First-principles data

compound & symmetry & system & method & remark & result & measured \\
\hline
Pb$_2$SSe & P4/mmm & - & GGA-PBEsol & - & energy relative to the R-3m structure 13.09 meV/atom & - \\
lutetium trifluoride (LuF$_3$) & P$\bar{3}$m1 & biaxial ε$_∥$ = +2.4%, (0001) plane & GGA-PBE & without LO-TO splitting & top optical phonon 424 cm⁻¹ & unstrained LuF3 (Pnma): highest zone-centre phonon 528 cm⁻¹ (295 K, polarized Raman) \\
MgHgZnS$_3$ & P3m1 & biaxial ε$_∥$ = -2.4%, (0001) plane & HSE & - & computed band gap 1.95 eV & - \\
lepidocrocite (HFeO$_2$) & Cmcm & at a pressure of 10 GPa & r²SCAN & not the ground state & largest spin moment on one atom 4.169 μB & HFeO2 (α (goethite), Pnma) at ambient pressure: ordered moment 4 μB (for Fe) \\